Q: What does SCAN give for a (10-10)-oriented surface of wurtzite aluminium antimonide (15.1 Å thick) (remark: doubtful: it includes the strain energy of another functional's geometry)?
A: The surface energy σ is 0.61 J m⁻².

Task: estimate the DFT-LDA result for a 2D sheet of 1T-platinum(IV) selenide (2L).
Answer: energy of cleavage 0.44 J m⁻²

Task: estimate the r2SCAN meta-GGA result for a neutral vacancy on the iron sublattice in LaFeSi (lanthanum iron silicide) (P4/nmm) (supercell size: 24 atoms, reference: pure elements).
Answer: defect formation enthalpy ΔH<sub>f</sub> 0.97 eV

Q: What does DFT (PBEsol) give for Ga substituting for Zn in K4ZnP2 (R-3m) (under +3% of biaxial strain in the (0001) plane (on the ordered crystal's own axes), 1 in 4)?
A: The unit cell dimension a is 5.745 Å, the c-axis lattice parameter is 25.67 Å and the atomic volume change ΔΩ/Ω<sub>0</sub> is 0.045 %.

Q: What does vdW-DF-cx give for neutral gallium on the scandium site in ScGaAl<sub>2</sub>P<sub>4</sub> (scandium gallium aluminum phosphide) (P4/mmm) (+3% biaxial (001) strain, 32-atom supercell, elemental reference states) (remark: doubtful: it includes the strain energy of another functional's geometry)?
A: The defect formation enthalpy ΔH<sub>f</sub> is 3.07 eV.

Q: What does DFT (PBEsol) give for the neutral protactinium self-interstitial in sodium octafluoroprotactinate (I4/mmm) (24-site supercell)?
A: The max. displacement of host atoms is 0.647 Å.

Task: estimate the r2SCAN meta-GGA result for antimony at the silicon position in Lu1 O7 Sc1 Si2 (C2) (substitution level 1/8).
Answer: net spin magnetisation per cell 1 μ_B and largest on-site spin moment 0.231 μ_B

Task: estimate the PET-OMat-S (machine-learned potential) result for the (11-20) surface of TiNiSi4 (R-3m) (3.6 Å film).
Answer: surface energy σ 1.42 J m⁻²

Task: estimate the DFT (PBEsol) result for HfGeO4 (Pmn21).
Answer: unit cell dimension a 3.834 Å, c-axis lattice parameter 9.017 Å, volumetric mass density 4.924 g/cm^3, mean distance to the closest neighbouring atom 1.828 Å and average nearest-neighbor distance around Hf (CN = 5) 1.998 Å

Q: What does DFT (PBE) give for a neutral vacancy on the tellurium sublattice in α-tellurium(IV) oxide (24-atom simulation cell, O-rich chemical potentials) (remark: doubtful: it includes the strain energy of another functional's geometry)?
A: The defect formation enthalpy ΔH<sub>f</sub> is 4.00 eV.

Task: estimate the DFT (PBEsol) result for sulfur at the selenium position in C1 Se1 Ti1 Zr1 (R3m) (substitution level 1/7).
Answer: energy of substitution -0.61 eV

Q: What does SevenNet-l3i5 (machine-learned potential) give for Co3 Ge2 Nb1 Si1 Ta2 (Amm2)?
A: The B<sub>0</sub> is 205 GPa.

Q: What does DFT-LDA give for ordered Cd<sub>0.5</sub>Zn<sub>0.5</sub>Se (P3m1)?
A: The theoretical band gap E<sub>g</sub> is 0.61 eV.
In experiments on Cd0.5Zn0.5Se (alloy, F-43m), the band gap is 2.1 eV (experimental value quoted from Adachi's 2009 compilation).

Q: What does PET-OMat-S (machine-learned potential) give for a neutral vacancy on the antimony sublattice in cobalt triantimonide (Im-3) (32-atom simulation cell, Co-rich chemical potentials)?
A: The defect formation enthalpy ΔH<sub>f</sub> is 2.29 eV.

Task: estimate the MACE-MPA-0 (machine-learned potential) result for a (10-10)-oriented surface of intermetallic RhCo (P6<sub>3</sub>/mmc) (4.6 Å thick).
Answer: surface energy σ 1.90 J m⁻²

Task: estimate the SevenNet-0 (machine-learned potential) result for Mo12IrRhNi2 (Fm-3).
Answer: B<sub>0</sub> 264 GPa

Q: What does DFT (PBEsol) give for a (010)-oriented surface of Ge3 S1 Te2 (Cm) (6.1 Å thick)?
A: The surface energy σ is 0.43 J m⁻².

Task: estimate the PBE+D3(BJ) result for a 2D sheet of O1-nickel(IV) oxide (P-3m1) (1L).
Answer: E<sub>vac</sub> − E<sub>CBM</sub> 6.90 eV

Q: What does DFT-LDA give for AlGa2N3 (Cmc21) (remark: doubtful: it includes the strain energy of another functional's geometry)?
A: The formation energy is -1.29 eV per atom.

Task: estimate the DFT (PBE) result for selenium at the chlorine position in lanthanum trichloride (P-3) (substitution level 1/18).
Answer: energy of substitution 2.87 eV

Q: What does PBE+D3(BJ) give for S substituting for Te (next to 3 Ta) in TaWSe2Te2 (P3m1) (1 in 8) (remark: doubtful)?
A: The density of electronic states g(E) within roughly 0.4 eV on either side of the Fermi level is 0.416 states/eV per atom.

Q: What does PBE+D3(BJ) give for ordered SnSSe<sub>0.5</sub>Te<sub>0.5</sub> (P3m1)?
A: The density of electronic states g(E) within roughly 0.4 eV on either side of the Fermi level is 0.268 states/eV per atom.

Q: What does r2SCAN+rVV10 give for Pb3 S3 Se1 Sn3 Te2 (Cm)?
A: The effective mass of electrons is 0.17 m_0.

Q: What does r2SCAN meta-GGA give for the (001) surface of rock-salt SnSe (Fm-3m) (15.1 Å film) (remark: doubtful: it includes the strain energy of another functional's geometry)?
A: The surface energy σ is 0.20 J m⁻².

Q: What does r2SCAN+D4 give for a 2D sheet of epsilon-gallium monotelluride (P-6m2) (3L)?
A: The theoretical lowest direct bandgap is 1.389 eV.
Experiment gives GaTe (P63/mmc) a smallest direct gap of 1.45 eV (film, optical transmission).

Task: estimate the DFT (PBEsol) result for antimony at the tin position in SnSi<sub>5</sub> (tin silicide) (I-4m2) (substitution level 1/5) (remark: doubtful).
Answer: c-axis lattice parameter 16.91 Å

Q: What does HSEsol give for a (110)-oriented surface of rock-salt aluminium nitride (8.6 Å thick)?
A: The theoretical lowest direct bandgap is 2.192 eV.
Experiment gives AlN (F-43m) a smallest direct gap of 5.93 eV (film, spectroscopic ellipsometry).

Task: estimate the PET-MAD-S 1.6 (machine-learned potential) result for a 2D sheet of ordered ZrSnSe<sub>0.5</sub>S<sub>3.5</sub>.
Answer: ΔE<sub>mix</sub> vs. isostructural 2D ZrSnS<sub>4</sub> and 2D ZrSnSe<sub>4</sub> -4.729 meV per atom

Q: What does PBE+D3(BJ) give for Mo2 Re1 S5 Se1 (Cm)?
A: The volume is 17.4 Å³/atom.

Task: estimate the r2SCAN meta-GGA result for ordered K<sub>0.25</sub>Na<sub>0.75</sub>InTe<sub>2</sub> (P422).
Answer: hole conductivity effective mass (directional harmonic mean) 0.545 m_0 and KInTe<sub>2</sub>–NaInTe<sub>2</sub> mixing energy (I4/mcm endmembers as reference) 3.218 meV per atom

Q: What does DFT (PBEsol) give for a (10-10)-oriented surface of TiCrSb<sub>2</sub> (titanium chromium antimonide) (P-3m1) (14.0 Å thick)?
A: The density of electronic states g(E) within roughly 0.2 eV on either side of the Fermi level is 0.577 states/eV per atom, the spin polarisation near the Fermi level is 2.86 % and the largest on-site spin moment is 2.796 μ_B.

Task: estimate the PBE+D3(BJ) result for zinc-blende InAs (F-43m).
Answer: volume 28.4 Å³/atom
In experiments on it, the volume is 27.79 Å³/atom (diffraction).